Calculated properties

triclinic SbVNbO6 (space group P-1)
functional: r2SCAN
max. atomic spin moment ms: 1.020 μ_B

monoclinic Ba3PdCrO6 (space group C2/c)
functional: r2SCAN
max. atomic spin moment ms: 3.590 μ_B

VHfCN (space group P4/mmm)
functional: revPBE
remark: doubtful
max. atomic spin moment ms: 0.214 μ_B

orthorhombic Eu2SrCo6P6 (space group Immm)
functional: PBE+U
max. atomic spin moment ms: 6.720 μ_B

Sr2TiMnO6 (space group Fm-3m), -1.2% biaxial strain in the (001) plane
functional: LDA
max. atomic spin moment ms: 2.485 μ_B

tetragonal GdOBr (space group P4/nmm), -3% isotropic strain within the (001) plane
functional: LDA
max. atomic spin moment ms: 6.872 μ_B

cubic Sr2WVO6 (space group Fm-3m)
functional: PBE+U
max. atomic spin moment ms: 2.450 μ_B

trigonal LaCeCu2Sn2 (space group P-3m1), -1.5% isotropic strain within the (11-20) plane
functional: PBE
max. atomic spin moment ms: 0.617 μ_B
strain energy per atom: 4.155 meV/atom
⟨σ∥⟩ (tension positive): -1.928 GPa

monoclinic BaMoP2O8 (space group C2/m)
functional: LAK
max. atomic spin moment ms: 1.787 μ_B
observed: ordered moment 1.42 μB (for Mo, with a calculated covalent form factor, at 1.5 K, by neutron diffraction, on a powder)

trigonal NbW3CrN5 (space group P3m1), -0.5% isotropic strain within the (0001) plane
functional: PBE
remark: doubtful
max. atomic spin moment ms: 0.693 μ_B

monoclinic Cu2CrNb2O8 (space group C2/c)
functional: r2SCAN
max. atomic spin moment ms: 2.880 μ_B

CdCr2Se4 spinel
functional: PBEsol
max. atomic spin moment ms: 2.818 μ_B

shandite Co3Sn2S2, -0.5% isotropic strain within the (0001) plane
functional: PBE+rVV10L+U
max. atomic spin moment ms: 1.158 μ_B
observed: unstrained Co3Sn2S2 (rhombohedral shandite, R-3m): ordered moment 0.3 μB (for Co, earlier transport measurements as cited)

tetragonal Ba2TiRuO6 (space group P4/mmm), ε_biax = -1.5% in the (001) plane, all other strains zero
functional: PBE
remark: doubtful
max. atomic spin moment ms: 0.048 μ_B

orthorhombic CrVTe4 (space group Imma), external pressure of 2 GPa
functional: HSE06
max. atomic spin moment ms: 3.177 μ_B

cubic La6Co6As17 (space group I-43m)
functional: PBE
max. atomic spin moment ms: 0.000 μ_B

Cr2IBr5, two-dimensional crystal, under an in-plane biaxial strain of +1%
functional: r2SCAN+rVV10
max. atomic spin moment ms: 2.834 μ_B

ilmenite-type MnSnO3
functional: PBEsol
max. atomic spin moment ms: 4.397 μ_B

CrFe3 (space group R-3m)
functional: PBE
remark: not the ground state; doubtful
max. atomic spin moment ms: 1.620 μ_B

VTe2, two-dimensional crystal, +0.75% in-plane uniaxial strain perpendicular to the shortest lattice vector
functional: LDA
max. atomic spin moment ms: 0.540 μ_B

orthorhombic VO2 (space group Pnma)
functional: PBEsol
max. atomic spin moment ms: 1.022 μ_B

tetragonal TiTaO4 (space group P-4m2)
functional: HSE06
max. atomic spin moment ms: 0.702 μ_B

thiospinel ZnCr2S4, -1% uniaxial deformation along [001]
functional: PBE0
max. atomic spin moment ms: 2.831 μ_B

HgMnV3O10 (space group C2/m)
functional: PBE+U
max. atomic spin moment ms: 3.030 μ_B